Calculated properties

| crystal | symmetry | case | expt. | functional | volume per atom [Å³/atom] |
|---|---|---|---|---|---|
| LaCu2 | P6/mmm | - | volume 20.76 Å³/atom (diffraction) | r2SCAN | 20.6 |
| Ru2CuAl6 | C2/m | at 2.5 GPa | - | optB88-vdW | 14.0 |
| SiGe7 | Cm | at 2 GPa | - | PBE | 22.8 |
| MgSr2TeO6 | P4/mmm | pressurized to 2 GPa | - | LDA | 12.3 |